| Formula | Symmetry | System | experimental value | Theory | Volume [Å³/atom] |
|---|---|---|---|---|---|
| PbZrBa₂O₆ | P4/mmm, no. 123 | (110)-plane biaxial strain: -1% | - | vdW-DF-C09 | 15.1 |
| Hg₂SSe | P3m1, no. 156 | (0001)-plane biaxial strain: +3% | - | SevenNet-0 (machine-learned potential) | 29.8 |
| VTl₂CS | P6̄m2, no. 187 | magnetic moments reversed on every other (101̄1) plane | - | LDA | 18.7 |
| Li3Ni3AgO8 | R-3m | +2% biaxial strain in the (0001) plane | - | SevenNet-l3i5 (machine-learned potential) | 10.2 |
| GaInPAs | P4̄m2, no. 115 | (110)-plane biaxial strain: -2.4% | - | PBEsol | 23.4 |
| Pd₂Se₃S | P2₁, no. 4 | - | - | rev-vdW-DF2 | 20.9 |
| Si₂CGe | P3m1, no. 156 | (0001)-plane biaxial strain: -1.5% | - | PET-OMAD-S (machine-learned potential) | 14.6 |
| TaZrSi₂ | Pmm2, no. 25 | under an applied pressure of 2.5 GPa | - | PET-MAD-S 1.6 (machine-learned potential) | 16.6 |
| BeNd3CrS7 | P63 | - | - | PBE | 21.4 |
| Li2ZnSnS4 | I-4 | - | - | SevenNet-0 (machine-learned potential) | 21.9 |
| zinc-blende SiGe | F-43m | - | - | PBE | 22.1 |
| monoclinic dicopper tin trisulfide | - | (001)-plane biaxial strain: -1.2% | unstrained Cu2SnS3 (Cc): volume 20.11 Å³/atom (diffraction) | SevenNet-0 (machine-learned potential) | 20.2 |
| TiSeO₄ | P2/m, no. 10 | under an applied pressure of 7.5 GPa | - | PBEsol | 10.5 |
| C15 V₂Hf | Fd3̄m, no. 227 | - | volume 16.97 Å³/atom (diffraction) | PET-OMat-S (machine-learned potential) | 16.3 |
| CuGaO2 | Pna21 | - | volume 11.90 Å³/atom (293 K, diffraction) | PBEsol | 11.7 |
| WTaGe₂Si₂ | C2/m, no. 12 | (010)-plane biaxial strain: +1% | - | PBEsol | 14.8 |